| Crystal | Symmetry | experiment | Functional | Result |
|---|---|---|---|---|
| GdPtAl | Pnma | - | r²SCAN | Gd-5d N(EF) per eV per Gd atom 0.56; Gd-4f N(EF) per eV per Gd atom 0.036; Pt-5d N(EF) per eV per Pt atom 0.14; Al-3p N(EF) per eV per Al atom 0.44 |
| Nb12PtGa3 | Pmmm | - | r²SCAN | average net Bader charge per Nb atom 0.40 e; average net Bader charge per Pt atom -2.05 e; average net Bader charge per Ga atom -0.90 e |
| CaMg2Sn3 | Cmmm | - | r²SCAN | principal EFG component Vzz at the Ca site 0.50 ×10²¹ V/m²; asymmetry parameter η of the Ca EFG tensor 0.82; abs(CQ) for Ca 0.495 MHz; highest pure quadrupole resonance frequency of calcium 0.098 MHz; principal EFG component Vzz at the Mg site -0.16 ×10²¹ V/m²; asymmetry parameter η of the Mg EFG tensor 0.64 |
| Yb2Au3Sn2 | R-3m | - | r²SCAN | wavelength of the dip in R(λ) 670 nm; reflectance at the dip minimum 56 % |
| Y2RuRh | P4/mmm | - | r²SCAN | distance between the nearest yttrium and ruthenium atoms 2.93 Å; distance between the nearest yttrium and rhodium atoms 2.96 Å |
| BiCoVO5 | P-1 | - | r²SCAN+U | unsigned on-site spin magnetic moment (Co, w/ SOC) 2.59 Bohr magnetons |
| LaHg2 | P6/mmm | - | r²SCAN | mean atoms-in-molecules (AIM) basin volume for La 23.7 Å^3; mean atoms-in-molecules (AIM) basin volume for Hg 28.0 Å^3 |
| Ca2ZnGa | P4/mmm | - | r²SCAN | abs(CQ) for Zn 3.59 MHz; highest pure quadrupole resonance frequency of zinc 1.08 MHz; principal EFG component Vzz at the Ga site -3.23 ×10²¹ V/m²; asymmetry parameter η of the Ga EFG tensor 0.00; abs(CQ) for Ga 13.4 MHz; highest pure quadrupole resonance frequency of gallium 6.68 MHz |
| CrFe4Pd | F-43m | - | r²SCAN | mean atoms-in-molecules (AIM) basin volume for Cr 12.0 Å^3; mean atoms-in-molecules (AIM) basin volume for Fe 12.0 Å^3; mean atoms-in-molecules (AIM) basin volume for Pd 18.0 Å^3 |
| MnFeAl | I4mm | - | r²SCAN | avg. spin mag. moment per Mn (own + induced) 3.31 Bohr magnetons; avg. spin mag. moment per Fe (own + induced) 2.46 Bohr magnetons |
| SrMnO3 | C2/c | SrMnO3 (P63/mmc): volume = 11.64 Å³/atom (diffraction) | r²SCAN+U | average volume per atom 12.5 Å^3/atom |
| K2CeYSe4 | P2/m | - | r²SCAN+rVV10 | stiffness matrix element C46 9.6 GPa |
| Nb6MoCo | I4/mmm | - | r²SCAN | reflectance at a wavelength of 450 nm 59 %; reflectance at a wavelength of 550 nm 63 %; reflectance at a wavelength of 633 nm 65 %; reflectance at a wavelength of 650 nm 65 % |
| Na4BeAlSi4O12Cl | I-4 | - | r²SCAN | conduction-band density-of-states effective mass 0.51 m_e; conduction-band effective DOS at 300 K 9.2e+18 cm⁻³; CB1–CB2 separation 3.27 eV; hole mass 21 m_e; hole DOS mass mdh 17 m_e; hole effective density of states (Nv) at 300 K 1.8e+21 cm⁻³ |
| AlB2-type NbB2 | P6/mmm | - | r²SCAN | CIE 1976 lightness 87; a* -4; CIELAB b* 6; chroma in the CIE L*a*b* colour space 7 |
| NiIr | P4/mmm | - | r²SCAN | total magnetic moment per atom 0.00 μ_B/atom |
| PtTe2I | C2/m | - | r²SCAN+rVV10 | density of states at the Fermi level with spin-orbit coupling 0.41 per eV per atom |
| Ca2Ag3Sn5 | Cmc2_1 | - | r²SCAN | mean atoms-in-molecules (AIM) basin volume for Ca 15.2 Å^3; mean atoms-in-molecules (AIM) basin volume for Ag 23.7 Å^3; mean atoms-in-molecules (AIM) basin volume for Sn 28.9 Å^3 |
| CaMgPd4Sn2 | R-3m | - | r²SCAN | interband contribution to ε2 at 0.5 eV 26; interband contribution to ε2 at 0.75 eV 12; interband contribution to ε2 at 1 eV 9.5; interband contribution to ε2 at 1.25 eV 7.1; interband contribution to ε2 at 1.5 eV 8.5; interband contribution to ε2 at 2 eV 8.2 |
| Ba5Cr3O12F | P6_3 | - | HSE | computed band gap 2.39 eV |
| CaB5O8(OH)·H2O | P2_1/c | - | r²SCAN+rVV10 | H 1s orbital occupancy per atom 0.4; centroid of the occupied H 1s PDOS (E_VBM = 0) -6.56 eV; B 2p orbital occupancy per atom 1.1; centroid of the occupied B 2p PDOS (E_VBM = 0) -5.10 eV; O 2p orbital occupancy per atom 4.9; centroid of the occupied O 2p PDOS (E_VBM = 0) -3.20 eV |
| Cs3AtCl2 | P-3m1 | - | r²SCAN+rVV10 shifted to the HSE06 gap | photon energy at which the direct absorption coefficient reaches 1 μm⁻¹ 4.37 eV; computed excess of the optical onset over the energy gap 0.07 eV; photon energy at which the direct absorption coefficient reaches 10 μm⁻¹ 5.43 eV; direct optical absorption coefficient α at λ = 589 nm 0.00 per μm; theoretical maximum power conversion efficiency of a 0.5 μm thick solar cell from direct absorption 0.0 % |
| Ba4Pd5As5 | Cmcm | - | r²SCAN | mean atoms-in-molecules (AIM) basin volume for Ba 25.7 Å^3; mean atoms-in-molecules (AIM) basin volume for Pd 22.7 Å^3; mean atoms-in-molecules (AIM) basin volume for As 24.3 Å^3 |
| HfRhIrAl | I-4m2 | - | r²SCAN | density of states at the Fermi level with spin-orbit coupling 0.22 per eV per atom; cohesive energy including spin-orbit coupling 6.40 eV atom⁻¹ |
| NaLi2RhCl6 | R3 | - | r²SCAN shifted to the HSE06 gap | RI at 589 nm (polarization ⊥ c) 1.94; nc(589 nm) 1.95 |
| Au8Zn2Al | C2/m | - | r²SCAN | average volume per atom 16.9 Å^3/atom |
| SrVO3 | I4/mcm | - | r²SCAN+U | principal EFG component Vzz at the Sr site 1.69 ×10²¹ V/m²; asymmetry parameter η of the Sr EFG tensor 0.00; abs(CQ) for Sr 12.4 MHz; highest pure quadrupole resonance frequency of strontium 2.07 MHz; principal EFG component Vzz at the V site -3.05 ×10²¹ V/m²; asymmetry parameter η of the V EFG tensor 0.77 |
| CeGdPt6 | P4/mmm | - | r²SCAN | DOS at the Fermi level 0.43 per eV per atom |
| BaCaSi2 | Pmc21 | - | r²SCAN | principal EFG component Vzz at the Ba site -7.86 ×10²¹ V/m²; asymmetry parameter η of the Ba EFG tensor 0.45; abs(CQ) for Ba 44.9 MHz; highest pure quadrupole resonance frequency of barium 23.2 MHz; principal EFG component Vzz at the Ca site 3.24 ×10²¹ V/m²; asymmetry parameter η of the Ca EFG tensor 0.03 |
| LaAgHg | P-6m2 | - | r²SCAN | mean atoms-in-molecules (AIM) basin volume for La 23.4 Å^3; mean atoms-in-molecules (AIM) basin volume for Ag 24.5 Å^3; mean atoms-in-molecules (AIM) basin volume for Hg 28.1 Å^3 |
| YMgCo | Cmcm | - | r²SCAN | principal EFG component Vzz at the Co site -3.66 ×10²¹ V/m²; asymmetry parameter η of the Co EFG tensor 0.80; abs(CQ) for Co 37.2 MHz; highest pure quadrupole resonance frequency of cobalt 7.42 MHz |
| La2Ni4BiSb3 | P-4m2 | - | r²SCAN | computed band gap with SOC 0.00 eV |